formula  space group  case  experiment  method  result
TlSO3F  P-1  -  -  rev-vdW-DF2  total magnetic moment per atom 0.0 μB/atom
AgNiO2  C2/m  -  -  DFT (r2SCAN)  density 7.28 g/cc; cohesive energy of the solid 4.11 eV per atom; Fermi-level density of states 0.25 per eV per atom
SrIr2Ga2  I4/mmm  -  -  DFT (r2SCAN)  formation energy from the elements -0.6 eV per atom
lutetium molybdate (Lu2Mo3O12)  C2/c  -  -  DFT (r2SCAN)  density 6.29 g/cc; E_compound − E_competing phases 8 meV atom⁻¹; cohesive energy of the solid 6.20 eV per atom
Na2Ca(OH)2S·6H2O  P4mm  -  -  r2SCAN+rVV10  density 1.88 g/cc; E_compound − E_competing phases 65 meV atom⁻¹; cohesive energy of the solid 3.66 eV per atom
Bi2SeS  P3m1  -  -  r2SCAN+rVV10  total magnetic moment per atom 0.0 μB/atom
Cs2CuAuO2  Imm2  -  -  HSE06+D3  formation energy from the elements -0.9 eV per atom
AcAlF6  R-3m  -  -  G₀W₀@r2SCAN, before the exciton  calculated G0W0 band gap without excitonic effects 12.13 eV
LuTiSi  P4/nmm  -  -  DFT (r2SCAN)  density 7.14 g/cc; E_compound − E_competing phases -31 meV atom⁻¹; cohesive energy of the solid 5.29 eV per atom; Fermi-level density of states 0.44 per eV per atom
rubidium dihydrogen orthophosphate (RbH2PO4)  P21  -  -  DFT (r2SCAN)  bulk modulus K 24 GPa
TaRu3B  Pm-3m  -  -  DFT (PBE)  formation energy from the elements -0.3 eV per atom
CoMnO2  Pna21  -  -  r2SCAN+U  E_compound − E_competing phases 17 meV atom⁻¹
NiPd2Zn  I4/mmm  -  -  DFT (r2SCAN)  largest atomic magnetic moment 0.92 μ_B; magnetisation μ_0M 0.23 T; absolute value of the spin polarization at E_F 75 %; energy of the lowest non-ferromagnetic order relative to the ferromagnetic state 13 meV per magnetic atom
KHAs2O6  P1  -  -  hybrid DFT (HSE06)  total magnetic moment per atom 0.0 μB/atom
LaAlMo2O6  C2/m  -  -  DFT (r2SCAN)  calculated band gap 1.6 eV
alpha-platinic oxide  P-3m1  start: r²SCAN  PtO2 (P-3m1): band gap = 1.8 eV (nanostructure, quoted from Jin et al.)  GW (G₀W₀@r2SCAN)  calculated band gap 2.8 eV
TlAg(NO2)2  C2/m  -  -  DFT (r2SCAN)  cell volume per atom 16 Å^3/atom
K3Ag3Bi2  R-3m  -  -  r2SCAN with spin-orbit coupling  r2SCAN+SOC band gap 0.93 eV
TlBiCdTe3  Cmcm  -  -  r2SCAN+rVV10  formation energy from the elements -0.4 eV per atom
CsNbCl3  P-6m2  -  -  r2SCAN+rVV10  density 4.05 g/cc; E_compound − E_competing phases 74 meV atom⁻¹; cohesive energy of the solid 4.11 eV per atom
CsTl2Br3  P-3m1  -  -  r2SCAN+rVV10  density 6.42 g/cc; E_compound − E_competing phases 13 meV atom⁻¹; cohesive energy of the solid 2.96 eV per atom
LiMgAlF6  P312  -  -  hybrid DFT (HSE06)  calculated lowest direct bandgap 10.29 eV
vacancy-ordered double perovskite dipotassium hexachloropalladate  Fm-3m  -  volume = 24.86 Å³/atom (diffraction)  HSEsol  cell volume per atom 25 Å^3/atom
Mg2Ni3CoO6  C2/m  -  -  r2SCAN+U  largest atomic magnetic moment 2.57 μ_B; magnetisation μ_0M 0.31 T; energy of the lowest non-ferromagnetic order relative to the ferromagnetic state -48 meV per magnetic atom